Simulation summary

formula  symmetry  functional  result  measured
hcp Co  P63/mmc  revPBE+D3  elastic constant C33 463 GPa; elastic constant C44 112 GPa; elastic constant C66 110 GPa  C33 = 358.1 GPa (hcp), C44 = 78.3 GPa (hcp, single crystal), C66 = 71 GPa (single crystal, ultrasound)
sphalerite-type CdSe  -  vdW-DF3-opt2  isotropic shear modulus 14.1 GPa; isotropic Young's modulus 38.6 GPa; isotropic Poisson's ratio 0.369; elastic constant C11 59.4 GPa; elastic constant C12 43.8 GPa; elastic constant C13 43.8 GPa  CdSe (F-43m): Young's modulus = 53 GPa (film, on GaSb (211)B substrate, nanoindentation); CdSe (P63mc): shear modulus = 15.3 GPa, Poisson's ratio = 0.37
Mg3Cd  P63/mmc  vdW-DF3-opt2  longitudinal speed of sound 4.35 km/s; transverse speed of sound 2.35 km/s; Debye temperature 282 K  Debye temperature = 290 K
δ-TaN  -  HSE  volume 10.5 Å³ per atom  TaN (P6/mmm): volume = 11.31 Å³/atom (diffraction)
Fe4O5  Cmcm  r2SCAN+D3  bulk modulus 208 GPa  bulk modulus = 190 GPa (single-crystal and powder X-ray diffraction in neon)
kesterite Cu₂ZnGeSe₄  -  r2SCAN+rVV10  volume 21.5 Å³ per atom  Cu2ZnGeSe4 (I-42m): volume = 21.73 Å³/atom (diffraction)
chalcopyrite MgSiP₂  -  GGA-PBE  volume 21.2 Å³ per atom  volume = 20.65 Å³/atom (diffraction)
InNbO4  P2/c  r2SCAN+rVV10  bulk modulus 185 GPa  bulk modulus = 179 GPa (wolframite)